Calculated properties

silica in P1, no. 1, under biaxial strain of +2% in the (001) plane, other dimensions fixed by PBEsol → mean electron mass 0.58 m_e; vs measured: SiO2 (amorphous): electron mass 0.5 m_e (film, tunnelling effective mass, thermally grown thin oxide, Fowler-Nordheim tunnelling)
In3GaSb4 in Cm, no. 8 by PBEsol → lowest optical phonon at the zone centre (negative if imaginary) 31.82 cm⁻¹
Co3Cu4Al5 in Cmm2, no. 35 by PBEsol → density of states within about 0.4 eV of the Fermi level 0.550 states/eV per atom, spin polarisation near the Fermi level -25.90 %, largest spin moment on one atom 1.244 μB
PdNiGe2 in Pmc2_1, no. 26, -3% isotropic strain within the (001) plane by PET-MAD-S 1.6 (machine-learned potential) → volume 14.4 Å³/atom
rock-salt zirconium nitride by PBEsol (remark: without LO-TO splitting) → top optical phonon 503 cm-1
HfZrCSe in R3m, no. 160 by PBEsol → energy of formation -1.22 eV/atom
In2GaPAs2 in Imm2, no. 44, +1.5% isotropic strain within the (100) plane by r2SCAN → lowest optical phonon at the zone centre (negative if imaginary) 54.34 cm⁻¹
Hf3Si3N8 in P-6 by PBEsol → density 6.490 g/cm³, mean distance to the nearest neighbour 1.826 Å, lattice constant a 8.297 Å, lattice constant c 3.141 Å, mean distance from the Hf site to its 4 nearest neighbours 2.013 Å
YCd3 in Fm-3m by SevenNet-0 (machine-learned potential) → longitudinal speed of sound in a polycrystal 2.983 km/s, transverse speed of sound in a polycrystal 1.132 km/s, elastic Debye temperature 133.8 K
half-Heusler titanium cobalt antimonide in F-43m, no. 216, -1.2% isotropic strain within the (111) plane by PBE (remark: without LO-TO splitting) → top optical phonon 261 cm-1; vs measured: unstrained TiCoSb (half-Heusler, F-43m): highest zone-centre phonon 264 cm⁻¹ (300 K, Raman spectroscopy)
Rb2MnTe2 in Ibam, -2.25% biaxial strain in the (001) plane by PBEsol → lattice constant a 7.380 Å, lattice constant b 14.20 Å, lattice constant c 7.075 Å, density 4.309 g/cm³, mean distance to the nearest neighbour 3.054 Å, shortest distance from Te to its first shell of neighbours 2.711 Å; vs measured: Rb2MnTe2 (Ibam): a = 7.667, b = 14.571, c = 6.996 Å (diffraction, on the paper's own axes)
AgCd2FeO4 in P2/m, no. 10 by PBEsol → volume 12.4 Å³/atom
InGa2AlO6 in Cm by PBEsol (remark: doubtful) → hole mass (harmonic mean over directions) 3.760 m_e
niobium monocarbide in P-6m2, no. 187, in the NbN lattice by PET-OMAD-S (machine-learned potential) → bulk modulus 335 GPa; vs measured: unstrained NbC (Fm-3m): bulk modulus 296 GPa
RuCo2Cu in Imm2, -3% uniaxial strain along [010] by PBEsol → lattice constant a 2.571 Å, lattice constant b 7.896 Å, lattice constant c 4.439 Å, density 10.41 g/cm³, mean distance to the nearest neighbour 2.466 Å, shortest distance from Co to its first shell of neighbours 2.465 Å
Zr3V2CN4 in R-3m, no. 166 by LDA → computed band gap 0.00 eV
Heusler TiFe2Sn in Fm-3m, +3.38% shear strain between [001] and [110] by HSEsol → computed smallest direct gap 1.420 eV
Ba2Fe2OS2F2 in I4/mmm, -3.6% uniaxial strain along [001] by PBEsol → lattice constant a 4.080 Å, lattice constant c 18.41 Å, density 5.465 g/cm³, mean distance to the nearest neighbour 2.399 Å, shortest distance from S to its first shell of neighbours 2.570 Å, longest distance from S to its first shell of neighbours 2.570 Å; vs measured: unstrained Ba2Fe2OS2F2 (I4/mmm): a = 4.124, c = 19.088 Å
MgZn3O4 in I-42m, +1.5% biaxial strain in the (100) plane by r2SCAN → energy relative to the unstrained cell 1.616 meV/atom, mean in-plane stress, positive in tension 1.429 GPa
Ga4AlPSb4 in Cm, no. 8 by PET-MAD-S 1.6 (machine-learned potential) (remark: without LO-TO splitting) → top optical phonon 331 cm-1
NaAuC2N2 in R-3, no. 148, at 2.5 gigapascals by r2SCAN → lattice constant a 6.197 Å, lattice constant c 25.52 Å, density 4.789 g/cm³, mean distance to the nearest neighbour 1.510 Å, shortest distance from Na to its first shell of neighbours 2.399 Å, longest distance from Na to its first shell of neighbours 2.481 Å
W3Re in P4/mmm, no. 123 by PBEsol → lowest optical phonon at the zone centre (negative if imaginary) 100.3 cm⁻¹
Y5Al3N8 in C2/m, no. 12 by r2SCAN → mean distance from the Y site to its 6 nearest neighbours 2.397 Å
CoCrS2Br2, sheet by PBEsol (remark: doubtful) → work function 5.53 eV